When TaRuRhCu (P4mm) is calculated with SCAN (remark: doubtful: it includes the strain energy of another functional's geometry), the formation energy is -0.34 eV/atom.

We ran PBEsol+D3(BJ) on zincblende AlP and found that its formation energy is -0.51 eV/atom. As measured, it has a formation enthalpy of -166.6 kJ/mol, or -0.8633 eV/atom (sphalerite).

When SbAl (Pmmn) is calculated with DFT-PBE (remark: doubtful: it relaxed to a cell whose proportions differ from the given one's by over 8%), the volume is 25.8 Å³/atom. In the lab, SbAl (F-43m) shows a volume of 28.86 Å³/atom (diffraction).

We ran DFT (LDA) on Cd3HgTe4 (P-43m) and found that its computed band gap is 0.19 eV. When Cd0.75Hg0.25Te (alloy, F-43m) is measured, the optical gap is 1.03 eV (film, electrodeposited, annealed at 300 C, optical absorption).

We ran PET-OMat-S (machine-learned potential) on Zr2TiC3 (P-3m1) and found that its volume is 12.1 Å³/atom.

We ran PET-MAD-S 1.6 (machine-learned potential) on B2NP (P-4m2) (+1.5% uniaxial strain along [001]) and found that its energy relative to the unstrained cell is 2.341 meV/atom and its uniaxial stress, positive in tension is 5.943 GPa.

We ran DFT-PBEsol on MoRh3 (P-6m2) and found that its density is 12.06 g/cm³, its mean distance to the nearest neighbour is 2.669 Å, its lattice constant a is 2.719 Å, its lattice constant c is 8.704 Å and its mean distance from the Rh site to its 12 nearest neighbours is 2.706 Å.

We ran GLLB-SC on KNa2CuO2 (I4mm) and found that its mean electron effective mass is 0.81 m_e.

We ran rSCAN on hexagonal Na3Sb (-2% biaxial strain in the (0001) plane) and found that its mean electron effective mass is 0.11 m_e.

We ran DFT-PBEsol on Nb2VCN2 (P-6m2) and found that its volume is 10.1 Å³/atom.

When NbHfCN (P4/mmm) is calculated with AM05, the density of states within about 0.2 eV of the Fermi level is 0.348 states/eV per atom and the mean Fermi velocity is 8.054 10⁵ m/s.

We ran DFT-r2SCAN on LiF (Fm-3m) (at 3 GPa) and found that its volume is 7.6 Å³/atom. When LiF (Fm-3m) at ambient pressure is measured, the volume is 8.17 Å³/atom (diffraction).

We ran DFT (LDA) on NaYS2 (R-3m) and found that its computed smallest direct gap is 2.872 eV.

When Al (R-3m) is calculated with DFT-PBEsol (remark: without LO-TO splitting), the highest zone-center phonon frequency is 420 cm-1.

When AlZrC2 (R-3m) is calculated with DFT-PBE, the volume is 11.6 Å³/atom.

When wurtzite InN (P6_3mc) (at 3 GPa) is calculated with DFT-PBEsol, the elastic constant C44 is 47.18 GPa, the Poisson's ratio (Hill average) is 0.342, the longitudinal speed of sound in a polycrystal is 5.572 km/s, the transverse speed of sound in a polycrystal is 2.731 km/s and the elastic Debye temperature is 369.6 K. In the lab, InN (P63mc) shows a C44 of 55 GPa (film, grazing-incidence inelastic x-ray scattering). In the lab, InN (wurtzite, P63mc) at ambient pressure shows a Debye temperature of 660 K (calorimetric, calorimetry).

When ScInN2 (P4/mmm) (at 6 GPa) is calculated with GW (G₀W₀@LDA), the computed smallest direct gap is 1.984 eV.

We ran DFT-r2SCAN on NbRe2 (P-3m1) (remark: doubtful) and found that its mean Fermi velocity is 6.451 10⁵ m/s.

When Y2ScInN4 (R-3m) is calculated with PET-MAD-S 1.6 (machine-learned potential), the shear modulus (Hill average) is 104.6 GPa, the Young's modulus (Hill average) is 259.8 GPa, the elastic constant C11 is 326.8 GPa, the elastic constant C12 is 93.62 GPa, the elastic constant C13 is 82.02 GPa and the elastic constant C33 is 336.5 GPa.

We ran PET-OMAD-S (machine-learned potential) on fluorite-type LaH2 and found that its elastic constant C11 is 47.66 GPa, its elastic constant C12 is 83.14 GPa and its elastic constant C44 is -12.96 GPa.

When 2H graphite (C) (+1% biaxial strain in the (0001) plane) is calculated with rev-vdW-DF2, the lattice constant a is 2.490 Å, the lattice constant c is 6.591 Å, the density is 2.255 g/cm³, the mean distance to the nearest neighbour is 1.437 Å, the shortest distance from C to its first shell of neighbours is 1.437 Å and the longest distance from C to its first shell of neighbours is 1.437 Å. Experiment gives unstrained C (graphite, P63/mmc) a = 2.46, c = 6.7 Å (300 K) and a density of 2.22 g/cm³ (true density).

We ran DFT-PBEsol on Ga3NP2 (I-4m2) (+1.5% biaxial strain in the (001) plane) and found that its lowest optical phonon at the zone centre (negative if imaginary) is 90.60 cm⁻¹, its mean lattice thermal conductivity at 300 K is 25.66 W/(m K), its lattice thermal conductivity across the c axis at 300 K is 27.98 W/(m K) and its mean lattice thermal conductivity at 300 K with a single isotope of each element is 26.36 W/(m K).

We ran DFT-PBEsol on MgGeN2 (P3m1) (+1.5% biaxial strain in the (0001) plane) and found that its strain normal to the (0001) plane is -0.736 %.

When rocksalt CaTe (Fm-3m) (-1% biaxial strain in the (111) plane) is calculated with PBE+rVV10L, the volume is 31.7 Å³/atom. In experiments on unstrained CaTe (Fm-3m), the volume is 31.93 Å³/atom (diffraction).